Simulation summary

Q: What does DFT-PBE give for rhombohedral NiFe(112̄0) surface (space group R3̄m) (8.7 Å thick film)?
A: The WF is 3.84 eV.

Task: estimate the DFT-r2SCAN result for marcasite-type FeSe₂(010) surface (8.7 Å thick film) (remark: doubtful).
Answer: VBM depth below vacuum 5.10 eV

Q: What does DFT-PBEsol give for trigonal CdZnSe₂(112̄0) surface (space group P3m1) (8.2 Å thick film)?
A: The VBM depth below vacuum is 5.83 eV.

Q: What does DFT-PBE give for the (110) surface of NbP (space group I41md) (5.9 Å film) (remark: doubtful: it includes the strain energy of another functional's geometry)?
A: The surface formation energy is 2.13 J/m^2.

Q: What does DFT-r2SCAN give for the Mn_Co defect in trigonal Co₂NiSi₆ (space group P3̄m1) (25% Mn substitution)?
A: The density of electronic states g(E) within roughly 0.4 eV on either side of the Fermi level is 0.246 states/eV per atom, the near-E_F spin polarization is -8.81 % and the maximum atom-resolved spin moment is 1.930 μ_B.

Task: estimate the DFT-r2SCAN result for the neutral V_Ni defect (next to 3 Cd, 2 Ni and 6 Ti) in hexagonal TiNiCd (space group P6̄2m) (27-atom supercell, referenced to the pure elements) (remark: doubtful: it includes the strain energy of another functional's geometry).
Answer: E_f 1.84 eV

Task: estimate the DFT (LDA) result for B substituting for S in IrSbS (space group Pmn21) (1 in 8).
Answer: computed largest eigenvalue gap in the neighborhood of the Fermi level 0.221 eV and computed energy separation between the highest filled and lowest empty states 0.000 eV

Task: estimate the DFT-PBE result for Cl substituting for B in ZrTaB2 (space group R-3m) (12.5% Cl).
Answer: cell parameter a 3.388 Å, c 16.63 Å, ⟨d_NN⟩ (dopant site, 6-fold coordination) 2.511 Å and ΔV/V (per-atom volumes) 3.420 %

Task: estimate the DFT-PBEsol result for the neutral V_Al defect (site 2 of 5) in trigonal WMoAl₁₀ (space group P312) (36-atom supercell).
Answer: density of electronic states g(E) within roughly 0.4 eV on either side of the Fermi level 0.288 states/eV per atom

Task: estimate the DFT-PBE result for the As_Se defect (next to 3 Hf) in hexagonal TaHfSe₄ (space group P6̄m2) (1 in every 16 substituted) (remark: doubtful: it includes the strain energy of another functional's geometry).
Answer: ΔE_sub 2.14 eV

Q: What does DFT-r2SCAN give for the neutral V_In defect in monoclinic InGa₂As₃ (space group Cm) (24-atom supercell under +0.8% (101̄0) biaxial strain ({211} of the parent cubic lattice))?
A: The computed largest eigenvalue gap in the neighborhood of the Fermi level is 0.211 eV and the computed energy separation between the highest filled and lowest empty states is 0.000 eV.

Task: estimate the B3LYP result for greenockite (CdS).
Answer: computed bandgap energy 2.46 eV
As measured, it has a band gap of 2.42 eV (bulk).

Q: What does PET-MAD-S 1.6+D3(BJ) (machine-learned potential) give for rhombohedral BiI₃?
A: The V/N is 42.3 A^3/atom.
Experimentally, it has a volume of 42.23 Å³/atom (diffraction).

Task: estimate the DFT-PBEsol result for rocksalt NiO(001) surface (4.1 Å thick film) (remark: not the ground state).
Answer: computed bandgap energy 0.00 eV
In experiments on bulk NiO (NaCl type, Fm-3m), the band gap is 4.0 eV (approximate experimental value).

Q: What does optB88-vdW give for a 2D slab of 3R-MoSe₂ (4-layer-thick film) (remark: doubtful)?
A: The VBM depth below vacuum is 5.10 eV.

Task: estimate the DFT-PBEsol result for cubic Cr₃Si (space group Pm3̄n).
Answer: cell parameter a 4.465 Å
Experimentally, it has a = 4.555 Å (A15).

Task: estimate the DFT-PBEsol result for rhombohedral TiTaC₂ (space group R3̄m).
Answer: cell parameter a 3.098 Å, c 15.13 Å, crystallographic density D_x 10.02 g/cm3, mean NN distance 2.182 Å and min. internuclear distance 2.175 Å

Task: estimate the DFT (LDA) result for a 2D slab of tetragonal CuCrTe₂ (space group P4̄m2) (3-layer-thick film).
Answer: WF 4.67 eV

Task: estimate the PBE+D3(BJ) result for a 2D slab of trigonal VTeSe (space group P3m1) (1 layer thick).
Answer: heat of formation -0.36 eV/atom

Task: estimate the TASK result for Ga3AlO6 (space group R3).
Answer: computed largest eigenvalue gap in the neighborhood of the Fermi level 5.106 eV and computed energy separation between the highest filled and lowest empty states 5.106 eV
Experiment gives Al0.5Ga1.5O3 (alloy, monoclinic beta, C2/m) a band gap of 5.15 eV (film, XPS energy loss onset).

Q: What does DFT-PBEsol give for a thin (111)-oriented layer of Co (thickness ≈ 10 Å, Pd substituted for the outermost Co)?
A: The magnetization M is 1.10 Bohr magnetons per atom.

Task: estimate the DFT-r2SCAN result for the neutral V_Ba defect in orthorhombic Ba₂SnTiO₆ (space group Amm2) (30-atom supercell) (remark: doubtful).
Answer: total spin magnetic moment of the cell 2 μ_B

Task: estimate the DFT (LDA) result for a neutral Ni-on-Si antisite in Co3NiSi8 (space group Pm-3m) (24-atom cell, from the pure elements) (remark: doubtful: it includes the strain energy of another functional's geometry).
Answer: E_f 1.29 eV

Task: estimate the MACE-MPA-0 (machine-learned potential) result for Pb2HfZrO6 (space group P4/mmm).
Answer: heat of formation -2.62 eV/atom

Task: estimate the r2SCAN+rVV10 result for rhombohedral TiAlO₃ (space group R3c).
Answer: density of electronic states g(E) within roughly 0.4 eV on either side of the Fermi level 0.477 states/eV per atom, near-E_F spin polarization 99.85 % and maximum atom-resolved spin moment 0.901 μ_B

Task: estimate the DFT-PBE result for monoclinic MgCdZn₂Te₄ (space group Cm).
Answer: V/N 32.3 A^3/atom

Task: estimate the DFT-PBE result for rhombohedral In₆WO₁₂ (space group R3̄).
Answer: heat of formation -1.68 eV/atom

Q: What does MACE-MPA-0+D3(BJ) (machine-learned potential) give for monoclinic BiNbO₄ (space group P2/c)?
A: The lowest Γ-point phonon frequency excluding acoustic modes (imaginary reported as negative) is 71.31 cm-1.

Task: estimate the DFT-r2SCAN result for hexagonal RbKBa₆ (space group P6̄m2).
Answer: heat of formation 0.13 eV/atom

Q: What does DFT (LDA) give for a 2D slab of α-GeS (3-layer-thick film)?
A: The E_vac − E_CBM is 3.91 eV.
Measurements on GeS (Pnma) find an electron affinity of 4.11 eV (photoemission ionisation energy minus band gap).

Q: What does HSE03 give for the (11-20) surface of Pb4S3Se (space group R-3m) (8.4 Å film)?
A: The computed bandgap energy is 1.65 eV.

Task: estimate the DFT-PBE result for wurtzite AlAs(101̄0) surface (3.5 Å thick film).
Answer: E_vac − E_CBM 3.24 eV
When AlAs (zincblende, F-43m) is measured, the electron affinity is 3.5 eV (298 K).